Simulation summary

formula; symmetry; system; experimental value; theory; computed band gap E_g [eV]
LiVOsSi; F-43m, No. 216; -; -; PBE0; 1.64
CaLaIr; P3m1, No. 156; -; -; HSE06 hybrid DFT; 0.00
HgAl2; Fm-3m, No. 225; -; -; LAK; 0.00
K2TlTaSe4; I-42m, No. 121; -; -; B3PW91; 3.39
HgTe; F-43m; +3% uniaxial strain along [111]; unstrained HgTe (F-43m): band gap = 0 eV (a semimetal, at an unstated temperature); HSE06 hybrid DFT; 0.00
Pt3Se4Te2; P3m1, No. 156; -0.8% uniaxial strain parallel to [11-20]; -; HSE06+D3(BJ); 0.00
Ca2AuSb; I4/mmm, No. 139; -; -; DFT (PBEsol); 0.16
Ag2CdGeS4; I-4; +2.25% biaxial strain in the (001) plane, other dimensions held; unstrained Ag2CdGeS4 (Pna21): band gap = 2.32 eV (UV/vis/NIR diffuse reflectance); DD-RSH-CAM; 2.40
YScCdAg; P4mm, No. 99; -; -; TPSS; 0.00
Ga2AlB3N2As4; Cm, No. 8; -; -; WC; 0.00
LaPd3Au2; P6/mmm, No. 191; -; -; HISS; 0.00
BeZn4S4Te; R3m; -; -; HSE06 hybrid DFT; 1.26